At the r²SCAN level, triclinic Sc4Si in P-1 shows a volume of 22.4 Å³ per atom.

According to r2SCAN+U, MnTi2GeO6 in R-3 has a largest atomic moment of 4.14 μB, a magnetisation of 0.00 T and a lead of parallel spins over the best other order of -28 meV per magnetic atom.

At the r2SCAN+U level, monoclinic LiMnOsTcO6 in C2 shows a net moment per magnetic atom with spins free to turn of 1.67 μB.

According to r2SCAN+rVV10, Y2MnBBi in Cmmm (remark: the magnetic order is undecided) has a net magnetic moment of 0.00 μB per atom.

According to r²SCAN, rhombohedral PbY2ZrO6 in R3 has a volume of 14.9 Å³ per atom.

According to r²SCAN, rhombohedral Zr8CoPd8Pb7Bi in R3m has a volume of 21.6 Å³ per atom.

According to HSE, CdGaTeI3 in Cm has a calculated least direct gap of 2.43 eV and a calculated band gap with spin-orbit coupling of 2.21 eV.

At the r2SCAN+rVV10 level, monoclinic ordered In0.5Ga1.5Se3 in Pc shows a density of 5.13 g/cm³, an energy above competing phases of 11 meV/atom and a cohesive energy of 3.48 eV/atom.

According to r2SCAN+rVV10, orthorhombic La2MgSnTe6 in Pmm2 has a net magnetic moment of 0.00 μB per atom.

When SrI2 (Pbca) is measured, the volume is 41.18 Å³/atom (diffraction). According to r²SCAN, cubic SrI2 (strontium diiodide) in Fm-3m has a volume of 43.3 Å³ per atom.

At the r²SCAN level, Ti4Si in Fmmm shows a density of 4.44 g/cm³, an energy above competing phases of 37 meV/atom, a cohesive energy of 5.07 eV/atom and a states at Fermi level of 0.51 per eV per atom.

At the r2SCAN+U level, orthorhombic Be4NiO5 in Pca21 shows a bulk modulus of 208 GPa.